We ran MEAM (force field) on hcp Ca (space group P63/mmc) and found that its volume is 43.5 A^3/atom. Experiment gives Ca (Fm-3m) a volume of 43.34 Å³/atom (diffraction).
We ran SevenNet-0 (machine-learned potential) on Hf3ZrV4Sn4 (space group Amm2) (remark: doubtful: it relaxed to a cell whose proportions differ from the given one's by over 8%) and found that its B0 is 88 GPa.
We ran DFT-PBEsol on Ta4W2Mo3 (space group P-3m1) and found that its B0 is 258 GPa.
When Nb2CrCu (space group Fm-3m) is calculated with DFT-r2SCAN (remark: doubtful), the mean Fermi speed is 3.479 10⁵ m/s.
We ran DFT-PBEsol on SrMn2Sb2 (space group P-3m1) (-2% biaxial strain in the (0001) plane) (remark: not the ground state; without LO-TO splitting) and found that its top zone-centre optical mode is 244 cm⁻¹.
When black orthorhombic CsPbI3 (-0.5% biaxial strain in the (001) plane) is calculated with DFT-HSE06 (remark: without LO-TO splitting), the top zone-centre optical mode is 115 cm⁻¹.
When Sc3HfZr2Ni6 (space group C2/m) (+1% biaxial strain in the (001) plane) is calculated with DFT-r2SCAN (remark: without LO-TO splitting), the top zone-centre optical mode is 239 cm⁻¹.
We ran DFT-PBEsol on CsRbAgSb (space group Ama2) and found that its electron band mass is 0.59 m0.
We ran DFT-PBEsol on AgZn2InSe4 (space group I-42m) (remark: without LO-TO splitting) and found that its top zone-centre optical mode is 219 cm⁻¹.
We ran DFT-r2SCAN on Hf2IrSi2 (space group Immm) and found that its volume is 16.2 A^3/atom.
We ran DFT-r2SCAN on Sn6PbSi3 (space group R3m) and found that its density of electronic states g(E) within roughly 0.2 eV on either side of the Fermi level is 0.126 states/eV per atom, its shear modulus (VRH average) is 26.81 GPa, its modulus of elasticity (Hill average) is 67.91 GPa, its elastic constant C11 is 83.54 GPa, its elastic constant C12 is 31.70 GPa and its elastic constant C13 is 25.98 GPa.
When Sc3In3GaN7 (space group R3m) is calculated with DFT-r2SCAN, the formation energy is -0.89 eV atom⁻¹.